Calculated properties

With GFN1-xTB (tight binding), we obtain for GeSi₂N₄ (space group #6) (+2% (001) biaxial strain) an electron band mass of 0.85 mₑ.

Calculations on zinc-blende AlP (space group F-43m) (+0.8% biaxial strain in the (110) plane) with PBE yield a ρ of 2.281 g/cm^3, an average nearest-neighbor distance of 2.389 Å, a shortest Al nearest-neighbour distance of 2.389 Å, a largest Al–ligand distance in the first coordination shell of 2.397 Å and a lattice strain perpendicular to the (110) planes of -0.469 %. When unstrained AlP (sphalerite, F-43m) is measured, the density is 2.36 g/cm³ (X-ray density).

With r2SCAN+rVV10, we obtain for NbWSe₄ (space group #164) (-2.4% (0001) biaxial strain) a D(E) averaged from about 0.4 eV below to about 0.4 eV above E_F of 0.387 states/eV per atom.

With RPBE, we obtain for Ba2BiTaO6 (space group R-3) a calculated band-gap energy of 2.68 eV. As measured, Ba2BiTaO6 (R-3) has a band gap of 3.2 eV (film, 40 nm, optical absorption).

With PBE, we obtain for L12 Fe₃Ga (space group #221) a ρ of 8.031 g/cm^3, an average nearest-neighbor distance of 2.588 Å, an a-axis length of 3.661 Å and a mean bond length between the Ga site and its 12 nearest neighbours of 2.588 Å. In the lab, it shows a = 3.679 Å (diffraction).

Calculations on CuSeS (space group #29) (+2% (001) biaxial strain) with PBE yield a D(E) averaged from about 0.4 eV below to about 0.4 eV above E_F of 0.576 states/eV per atom, an elastic strain energy of 4.067 meV/atom and a direction-averaged in-plane stress σ_ip (positive for tension) of 1.593 GPa.

Calculations on ScY₂AlO₆ (space group #187) with r2SCAN+rVV10 yield a lowest Γ-point phonon frequency excluding acoustic modes (imaginary reported as negative) of 105.5 cm^-1.

Calculations on a nanosheet of TlGaSeTe with HSE06@PBE (remark: doubtful) yield an electron affinity χ of 3.58 eV.